First-principles data

Q: What does r2SCAN+rVV10 with HSE06 band edges give for AlP(110) (F4̄3m) on a Sr₃Sn₂O₇(100) (Cmcm) substrate?
A: The valence band lineup (AlP measured from Sr₃Sn₂O₇) is 2.32 eV and the conduction band lineup (AlP measured from Sr₃Sn₂O₇) is 0.450 eV.

Q: What does r2SCAN+rVV10 give for a film of InTaO₄(010) (P2/c) on BaMoO₄(101) (I4₁/a)?
A: The work of interfacial separation is 0.746 J m-2, the minimum interfacial distance is 2.20 Å and the interface dipole potential is 1.84 eV.

Q: What does r2SCAN+rVV10 give for a film of Zr(0001) (P6₃/mmc) on SnO(001) (P4/nmm)?
A: The minimum interfacial distance is 2.94 Å and the interface dipole potential is 0.536 eV.

Task: estimate the r2SCAN+rVV10 with HSE06 band edges result for SrFI on InSe (remark: this method failed a lab check: barrier for holes).
Answer: valence band lineup (InSe measured from SrFI) 0.756 eV

Task: estimate the r2SCAN+rVV10 with HSE06 band edges result for CaPtO₃(110) (Cmcm) on a C(100) (Fd3̄m) substrate.
Answer: valence band lineup (CaPtO₃ measured from C) -0.324 eV and conduction band lineup (CaPtO₃ measured from C) -2.52 eV

Task: estimate the r2SCAN+rVV10 with HSE06 band edges result for K₂O(111) (Fm3̄m) on a ThO₂(111) (Fm3̄m) substrate.
Answer: valence band lineup (K₂O measured from ThO₂) 3.67 eV and conduction band lineup (K₂O measured from ThO₂) 0.853 eV

Task: estimate the r2SCAN+rVV10 result for a film of AlTaO₄(010) (Pbcn) on InSb(110) (F4̄3m).
Answer: work of interfacial separation 0.372 J m-2, minimum interfacial distance 2.40 Å and interface dipole potential 0.435 eV

Task: estimate the r2SCAN+rVV10 result for a film of Pd(111) (Fm3̄m) on LaRh(010) (Cmcm), coincidence cell 2.
Answer: work of interfacial separation 3.07 J m-2, minimum interfacial distance 2.58 Å and contact potential difference 2.46 eV

Q: What does r2SCAN+rVV10 with HSE06 band edges give for Fm-3m Au(110) on Pnma BaCu2Se2(101) (remark: this method failed a lab check: a barrier's change between two metals on one substrate)?
A: The barrier height ΦBn is 1.18 eV and the barrier height ΦBp is 0.514 eV.

Task: estimate the r2SCAN+rVV10 result for a film of PdGa(100) (P2₁3) on W(100) (Im3̄m).
Answer: work of interfacial separation 4.08 J m-2, minimum interfacial distance 2.59 Å and contact potential difference 0.278 eV

Task: estimate the r2SCAN+rVV10 result for Pnma BaCO3(101) on P-1 HfZrO4(001) [baddeleyite (001)].
Answer: work of interfacial separation 1.00 J m-2, minimum interfacial distance 2.25 Å and interface dipole potential -2.27 eV

Task: estimate the r2SCAN+rVV10 result for a film of NdSb(100) (Fm3̄m) on MgTe₂(100) (Pa3̄) (remark: this method failed a lab check: work of separation).
Answer: work of interfacial separation 0.505 J m-2

Task: estimate the r2SCAN+rVV10 result for Fd-3m YRh2(100) on I41/a CaMoO4(001) (remark: this method failed a lab check: work of separation).
Answer: work of interfacial separation 1.75 J m-2

Task: estimate the r2SCAN+rVV10 with HSE06 band edges result for ZnGeO₃(0001) (R3̄) on a MgAl₂Se₄(0001) (R3̄m) substrate.
Answer: valence band lineup (ZnGeO₃ measured from MgAl₂Se₄) -2.13 eV and conduction band lineup (ZnGeO₃ measured from MgAl₂Se₄) 0.371 eV

Task: estimate the r2SCAN+rVV10 result for a film of ZnSnF₆(011̄2) (R3̄) on AlN(112̄0) (P6₃mc).
Answer: work of interfacial separation 2.19 J m-2, minimum interfacial distance 1.74 Å and interface dipole potential 3.07 eV

Task: estimate the r2SCAN+rVV10 result for a film of GaSb(111)A (F4̄3m) on MoS₂(0001) (R3m).
Answer: work of interfacial separation 0.191 J m-2, minimum interfacial distance 3.15 Å and interface dipole potential -0.611 eV

Q: What does r2SCAN+rVV10 give for a film of NbIr₃(100) (Pm3̄m) on Pt₂Si(112) (I4/mmm), coincidence cell 3?
A: The work of interfacial separation is 4.40 J m-2, the minimum interfacial distance is 2.35 Å and the contact potential difference is -0.256 eV.

Q: What does HSE06 hybrid DFT give for monoclinic double perovskite Sr₂YNbO₆?
A: The calculated energy gap is 4.89 eV.
As measured, it has a band gap of 3.9 eV (powder, diffuse reflectance).

Task: estimate the HSE06 with spin–orbit coupling result for In0.1875Ga0.8125P0.6875Sb0.3125/GaP0.5625Sb0.4375 on InP(001).
Answer: conduction band lineup (GaP₀.₅₆₂₅Sb₀.₄₃₇₅ measured from In₀.₁₈₇₅Ga₀.₈₁₂₅P₀.₆₈₇₅Sb₀.₃₁₂₅) 0.105 eV, valence band lineup (In₀.₁₈₇₅Ga₀.₈₁₂₅P₀.₆₈₇₅Sb₀.₃₁₂₅ measured from GaP₀.₅₆₂₅Sb₀.₄₃₇₅) -0.0321 eV, calculated bandgap of In₀.₁₈₇₅Ga₀.₈₁₂₅P₀.₆₈₇₅Sb₀.₃₁₂₅ 0.967 eV and calculated bandgap of GaP₀.₅₆₂₅Sb₀.₄₃₇₅ 1.04 eV

Q: What does r2SCAN+rVV10 give for a film of AlGaAs₂(100) (P4̄m2) [zincblende (110)] on Se(101̄0) (P3₁21)?
A: The work of interfacial separation is 0.537 J m-2, the minimum interfacial distance is 2.39 Å and the interface dipole potential is 0.368 eV.

Q: What does r2SCAN+rVV10 give for a film of Ca₃SnO(110) (Pm3̄m) on ZnTe(110) (F4̄3m)?
A: The work of interfacial separation is 0.715 J m-2, the minimum interfacial distance is 2.52 Å and the interface dipole potential is -1.71 eV.

Task: estimate the a dielectric-dependent hybrid with spin–orbit coupling result for β-AlIn0.5Ga0.5O3/β-Ga2O3 on β-Ga2O3(−201).
Answer: conduction band lineup (β-Ga₂O₃ measured from β-AlIn₀.₅Ga₀.₅O₃) -0.294 eV, calculated bandgap of β-AlIn₀.₅Ga₀.₅O₃ 5.13 eV and calculated bandgap of β-Ga₂O₃ 5.05 eV

Q: What does r2SCAN+rVV10 with HSE06 band edges give for TeO₂(101) (P4₁2₁2) on a SnO₂(110) (P4₂/mnm) substrate?
A: The valence band lineup (TeO₂ measured from SnO₂) is 1.14 eV and the conduction band lineup (TeO₂ measured from SnO₂) is 2.41 eV.

Q: What does r2SCAN+rVV10 give for a film of AgCl(111) (Fm3̄m) on CaF₂(111) (Fm3̄m)?
A: The work of interfacial separation is 0.415 J m-2, the minimum interfacial distance is 2.43 Å and the interface dipole potential is 0.406 eV.